Computed values

| crystal | symmetry | system | method | theoretical bandgap energy [eV] | observed |
|---|---|---|---|---|---|
| TiHfPb2O6 | P4/mmm, no. 123 | pressurized to 10 GPa | PBE0 | 3.50 | - |
| calcite-type ScBO3 | R-3c, no. 167 | - | HSEsol | 6.32 | - |
| AlGa2InS4 | P3m1, no. 156 | in the unit cell of InGa2AlSe4 | r2SCAN | 1.23 | - |
| SbTe2 | P-3m1, no. 164 | - | LDA | 0.00 | - |
| rhombohedral AgBiSe2 | R-3m | - | PBE | 0.18 | AgBiSe2 (P-3m1): band gap 0.6 eV (at an unstated temperature) |
| α-GeSe | Pnma | - | rev-vdW-DF2 | 0.63 | band gap 1.0 eV (single crystal, optical absorption) |
| ordered AlSe0.875S0.125 | Cm, no. 8 | in the unit cell of Ga8Se7S | HSE06 | 1.63 | - |
| ordered Ge0.5Si0.5O2 | Cmmm, no. 65 | in the unit cell of HfSiO4 | rev-vdW-DF2 | 0.93 | - |
| W3TaSi3Ge | Pmm2, no. 25 | (100) biaxial strain, ε = -2.4% | PBEsol | 0.00 | - |
| PtTi6ZrSi8 | Pm, no. 6 | uniaxial strain ∥ [001]: +2.25% | optB88-vdW | 0.00 | - |
| moschelite (HgI) | - | uniaxial strain ∥ [100]: -0.75% | LDA | 0.79 | HgI (I4/mmm): band gap 2.37 eV (at 300 K, by optical absorption, on a single crystal) |
| PdCu2H2 | I4/mmm, no. 139 | in the unit cell of Li2PdH2 | rSCAN | 0.00 | - |
| AuSbP2O7 | C2, no. 5 | - | PBE0@PBE | 4.29 | - |
| CdBa2B6O12 | R-3, no. 148 | under +4.5% shear between [1-100] and [0001] | rev-vdW-DF2 | 4.19 | unstrained CdBa2B6O12 (R-3): band gap 4.59 eV (powder, UV-vis-NIR diffuse reflectance) |
| ordered Sc0.5In0.5N | R-3m, no. 166 | (0001) biaxial strain, ε = +0.5% | PBEsol | 0.99 | - |
| ZrAl2PbO6 | P4/mmm, no. 123 | - | TPSS | 1.77 | - |
| In2Ag9Sb | P2/m, no. 10 | - | PBEsol | 0.00 | - |
| AgCu2Sn | Amm2 | - | r2SCAN | 0.00 | - |
| Zr5Nb2N7 | C2/m | - | PBE | 0.00 | - |
| In6P5As | Cm | +1% uniaxial strain along [001] | HSE06@PBE | 1.14 | - |
| ordered Hf0.5Zr0.5O2 | P-4m2, no. 115 | (001) biaxial strain, ε∥ = +1.5%, ε⊥ = 0 | GW (G₀W₀@LDA) | 5.83 | - |
| Li2CdSnS4 | Pmn21 | +3% biaxial strain in the (010) plane, other dimensions held | HSE06@PBE | 2.78 | unstrained Li2CdSnS4 (Pmn21): band gap 3.26 eV (powder, diffuse reflectance) |
| Pb2HfSnO6 | Pmm2 | +3.6% biaxial strain in the (001) plane | PBE | 1.24 | - |
| Hf2ZrTiO8 | C222 | - | HSE06 | 4.62 | - |